First-principles data

crystal  symmetry  case  functional  result  experimental value
Ca₃AgMg₂  No. 123  with the lattice vectors of Ca₃AgIn₂  r2SCAN  ρ0λ along c 12.12 10⁻¹⁶ Ω m²  -
TaCu₂  No. 194  -  r2SCAN  DOS near EF (about ±0.2 eV) 0.649 states/eV per atom  -
CaCd2Zn2Te5  R3m  +1.5% uniaxial strain along [0001]  LDA (VWN)  computed bandgap energy 0.46 eV  -
akimotoite (magnesium metasilicate)  -  [112̄0], [0001] shear strain component = +4.5%  r2SCAN+D3(BJ)  computed min. direct gap 7.306 eV  unstrained MgSiO3 (enstatite, Pbca): band gap 8.8 eV (300 K, normal-incidence specular reflectance)
SrPbCdO₂ICl  No. 8  with the lattice vectors of CaPbCdO₂ICl  PBEsol  lowest zone-centre optic mode frequency (negative when imaginary) 45.30 cm^-1; average electronic part of the relative permittivity 5.021; directionally averaged long-wavelength refractive index 2.241  -
BaSr₃O₄  No. 221  (001) biaxial strain, ε = +1%  r2SCAN  lowest zone-centre optic mode frequency (negative when imaginary) 79.50 cm^-1  -
α-O  C2/m  at 4.5 GPa  r2SCAN+D3(BJ)  mean atomic volume 12.7 A^3/atom  -
TaTiW₂  No. 225  -  HSE06  bulk modulus 229 GPa  -
In4GeSb2S  I-42m  -  PBEsol  lowest zone-centre optic mode frequency (negative when imaginary) 39.33 cm^-1  -
MgZn₃O₄  No. 115  (001) biaxial strain, ε = +1%  HSE06  computed bandgap energy 2.93 eV  MgZn3O4 (alloy, P63mc): band gap 3.83 eV (film, optical absorption)
Ti4TaV3Mn2  Amm2  +3% uniaxial strain along [100], other dimensions held  r2SCAN  lowest zone-centre optic mode frequency (negative when imaginary) 79.99 cm^-1  -
Zn₃HgS₃Se  No. 6  -  PBEsol  me* 0.10 m_0  -
Cr2Co  Fd-3m  -  optPBE-vdW  mean atomic volume 11.6 A^3/atom  -
magnesium silicide  No. 225  ε_[111] = +1%, uniaxial  r2SCAN0  computed min. direct gap 3.451 eV  unstrained Mg2Si (antifluorite, Fm-3m): smallest direct gap 2.27 eV (E0 transition at k = 0, tentative assignment, electroreflectance)
Hf₂Pd  No. 139  -  PBEsol  lowest zone-centre optic mode frequency (negative when imaginary) 116.0 cm^-1  -
Ag2InGa  P4/mmm  -  HSE06  DOS near EF (about ±0.2 eV) 0.269 states/eV per atom; stiffness matrix element C11 100.6 GPa; stiffness matrix element C12 56.21 GPa; stiffness matrix element C13 48.88 GPa; stiffness matrix element C33 89.71 GPa; stiffness matrix element C44 -7.68 GPa  -